[DFT-r2SCAN] monoclinic SnGeCSi2 (Cm) (remark: doubtful: the cell and its end members may not have kept one structure): energy of mixing from SnGe2Si2 and SnC2Si2 in the Cm structure = 73.27 meV/atom
[DFT (LDA)] rhombohedral MgSnSTe (R3m), neutral S on the Te site, 28-atom cell, chemical potentials of the pure elements (remark: doubtful: it includes the strain energy of another functional's geometry): defect formation energy = -0.6 eV
[DFT-r2SCAN] (100) orthorhombic Al3CoRu2 surface (Cmmm), film 8.3 angstroms in thickness: work function = 4.8 eV
[PET-MAD-S 1.6 (machine-learned potential)] hexagonal WMoS4 (P-6m2), neutral W on the Mo site, +1.6% biaxial (0001) strain, 24-atom supercell, elemental reference states (remark: doubtful: it includes the strain energy of another functional's geometry): defect formation energy = 0.2 eV
[DFT-PBE] orthorhombic MnCs2S2 (Ibam): energy of formation = -1.0 eV per atom
[DFT-PBE] orthorhombic SnSi3 (Fmm2): shear modulus (Hill average) = 36.82 GPa, Young's modulus (Hill average) = 92.54 GPa, Poisson's ratio (Hill average) = 0.257, Vickers hardness (empirical estimate) = 5.560 GPa, longitudinal speed of sound in a polycrystal = 5.814 km/s, transverse speed of sound in a polycrystal = 3.326 km/s
[DFT-PBE] (101) theta-CuAl2 surface, film 7.6 angstroms in thickness: mean distance to the nearest neighbour = 2.517 Å, distance between the film's outermost nuclei = 6.284 Å, shortest distance between two atoms = 2.453 Å
[MACE-MPA-0 (machine-learned potential)] (110) tetragonal NbTaTiC3 surface (I4mm), film 6.7 angstroms in thickness: surface energy = 2.0 J/m²
[MS2] Pb2SSe (R-3m), (11-20) surface, 8.6 Å film: electron affinity = 3.3 eV
[DFT (LDA)] trigonal CaSr2F6 (P-3m1): static permittivity = 7
[DFT (LDA)] rhombohedral Fe4Te7S (R3) (remark: doubtful: it includes the strain energy of another functional's geometry): energy of mixing from FeTe2 and FeS2 in the Pa-3 structure = 70.36 meV/atom
[WC] (100) tetragonal ZnNaSb surface (P4/nmm), film 11.0 angstroms in thickness: electron affinity = 3.3 eV
[DFT-PBEsol] orthorhombic SnCu2Ag (Cmcm) (remark: doubtful): density of states within about 0.2 eV of the Fermi level = 0.278 states/eV per atom
[DFT-r2SCAN] monoclinic ZnHg2TeS2 (Cm), neutral Te on the Zn site, supercell of 30 atoms: largest shift of a host atom = 0.576 Å
[DFT-PBEsol] Si2GeSn (P-4m2), Mg substituting for Sn, under +2% of biaxial strain in the (001) plane, 25% Mg (remark: doubtful): net spin moment of the cell = 0.218 μB, largest spin moment on one atom = 0.015 μB
[MS2] orthorhombic BiAgI4 (Imma) (remark: doubtful: it includes the strain energy of another functional's geometry): energy of formation = -0.4 eV per atom
[HSE03] (010) monoclinic Ge2STe surface (Cm), film 4.0 angstroms in thickness: theoretical band gap = 1.5 eV
[SevenNet-l3i5 (machine-learned potential)] SrAu2 (P6/mmm), (11-20) surface, 7.2 Å film: surface energy = 0.6 J/m²
[DFT-PBEsol] (110) zinc-blende SnGe surface, H-terminated 10.8 Å slab: electron affinity = 3.9 eV
[DFT-PBE] (001) monoclinic Co2Ir surface (C2/c), film 8.3 angstroms in thickness: surface energy = 2.2 J/m²
[DFT-PBE] (001) MnP-type NiSi surface (Pnma), film 11.2 angstroms in thickness: mean distance to the nearest neighbour = 2.285 Å, distance between the film's outermost nuclei = 9.897 Å, shortest distance between two atoms = 2.260 Å
[DFT (LDA)] tetragonal CdCl2 (P-4m2), two-dimensional crystal, 5L: mean electron mass = 0.34 electron masses
[DFT-r2SCAN] monoclinic SnSi5Ge2C4 (Pm): density = 4.169 g/cm³, mean distance to the nearest neighbour = 1.984 Å, lattice constant a = 6.368 Å, lattice constant b = 3.298 Å, lattice constant c = 8.588 Å, β of the conventional cell = 92.32 °
[DFT-PBE] orthorhombic Ti8CN3 (C222) (remark: doubtful: it includes the strain energy of another functional's geometry): energy of mixing from Ti2N and Ti2C in the I41/amd structure = -7.059 meV/atom
[DFT-PBE] fcc Ir (Fm-3m): volume = 14 Å³ per atom [observed: volume 14.15 Å³/atom (diffraction)]
[DFT-r2SCAN] (100) tetragonal InPd2Lu2 surface (P4/mbm), film 7.6 angstroms in thickness (remark: doubtful: the k-mesh, or the interpolation on it, may be too coarse): density of states within about 0.2 eV of the Fermi level = 0.592 states/eV per atom
[AM05] (11-20) trigonal TiSi3C4 surface (P3m1), film 6.3 angstroms in thickness: electron affinity = 3.6 eV
[DFT (LDA)] ilmenite-type LiNbO3 (R-3), (0001) surface, 4.6 Å film: ionization potential = 6.9 eV
[PBE0@PBE] (100) monoclinic ZnCd2S3 surface (C2), film 18.0 angstroms in thickness: ionization potential = 7.1 eV
[DFT-HSE06] TiZrSi2, (100) thin film, around 8 Å in thickness, indices relative to the ordered structure's axes, outermost Ti exchanged for V (remark: doubtful: this k-mesh is coarse for a metal): work function = 3.9 eV
[HSE06@PBE] trigonal ZnHgS2 (P3m1): theoretical band gap = 1.4 eV
[DFT-r2SCAN] rhombohedral HfTiCN (R3m), neutral Hf on the Ti site, supercell of 28 atoms: mean outward shift of the defect site's first shell of neighbours = 0.033 Å, largest shift of a host atom = 0.037 Å